1. tetragonal WSi₂ (space group I4/mmm): r²SCAN+D4 mean atomic volume 13.3 Å3/atom [experimental value: volume 13.48 Å³/atom (diffraction)]
2. cubic perovskite MnKF₃ (space group Pm3̄m): PBE+U mean atomic volume 15.7 Å3/atom [experimental value: volume 14.68 Å³/atom (240 K, diffraction)]
3. sodium hydride (NaH) (space group Fm3̄m): MACE-MPA-0 (a learned potential that was trained on PBE), at its own relaxed structure and not DFT's mean atomic volume 14.4 Å3/atom [experimental value: volume 14.53 Å³/atom (diffraction)]
4. BaTi5O11 (space group P21/c): PBE+D3 mean atomic volume 11.9 Å3/atom [experimental value: volume 11.77 Å³/atom (diffraction)]
5. Hf-Au compound HfAu₂ (space group I4/mmm): SCAN mean atomic volume 17.8 Å3/atom
6. NiAs-type NiS: BEEF-vdW mean atomic volume 14.0 Å3/atom [experimental value: volume 13.60 Å³/atom (diffraction)]
7. TmPO₄ (space group I4₁/amd): PBE0 mean atomic volume 11.5 Å3/atom [experimental value: volume 11.62 Å³/atom (diffraction)]
8. chalcopyrite ZnGeP2 (space group I-42d): BEEF-vdW mean atomic volume 20.7 Å3/atom [experimental value: volume 20.05 Å³/atom (diffraction)]
9. lawsonite (CaAl₂Si₂O₇(OH)₂·H₂O) (space group Cmcm): vdW-DF-cx mean atomic volume 8.9 Å3/atom [experimental value: volume 8.90 Å³/atom (diffraction)]
10. ZnNa₂Ge₂Se₆ (space group I4/mcm): r2SCAN meta-GGA mean atomic volume 26.4 Å3/atom [experimental value: volume 25.62 Å³/atom (293 K, diffraction)]
11. tausonite (TiSrO₃): r2SCAN meta-GGA mean atomic volume 11.9 Å3/atom [experimental value: volume 11.91 Å³/atom (diffraction)]
12. orthorhombic LaFeO3 (space group Pnma): DFT (PBE) mean atomic volume 12.4 Å3/atom [experimental value: volume 12.14 Å³/atom (275 K, diffraction)]
13. Ni₂SiO₄ (space group Fd3̄m): optB86b-vdW mean atomic volume 9.4 Å3/atom [experimental value: volume 9.30 Å³/atom (293 K, diffraction)]
14. rock-salt ZrC (space group Fm-3m): r2SCAN meta-GGA mean atomic volume 13.1 Å3/atom [experimental value: volume 12.98 Å³/atom (298 K, diffraction)]
15. ferruccite (NaBF₄): DFT (PBEsol) mean atomic volume 12.2 Å3/atom [experimental value: volume 12.11 Å³/atom (diffraction)]
16. MgS (space group F-43m): r²SCANh mean atomic volume 22.6 Å3/atom [experimental value: MgS (Fm-3m): volume 17.61 Å³/atom (diffraction)]
17. bismuthinite (Bi₂S₃): DFT-LDA mean atomic volume 23.5 Å3/atom [experimental value: volume 25.11 Å³/atom (diffraction)]
18. copper phosphide (CuP₂) (space group P2₁/c): PBE+D3 mean atomic volume 15.5 Å3/atom [experimental value: volume 16.14 Å³/atom (diffraction)]
19. Heusler Ni2TiGa (space group Fm-3m): revPBE+D3 mean atomic volume 12.1 Å3/atom [experimental value: volume 12.71 Å³/atom (diffraction)]
20. C49 ZrSi₂: revPBE mean atomic volume 17.0 Å3/atom [experimental value: volume 16.71 Å³/atom (diffraction)]
21. chalcopyrite AgInS2 (space group I-42d): SCAN mean atomic volume 24.4 Å3/atom [experimental value: volume 24.16 Å³/atom (diffraction)]
22. rutile OsO₂: revPBE+D3 mean atomic volume 10.7 Å3/atom [experimental value: volume 10.75 Å³/atom (diffraction)]
23. C15 Rh₂Lu (space group Fd3̄m): r2SCAN meta-GGA mean atomic volume 17.0 Å3/atom [experimental value: volume 16.58 Å³/atom (diffraction)]
24. Sc-Cu compound ScCu₂ (space group I4/mmm): LAK mean atomic volume 15.6 Å3/atom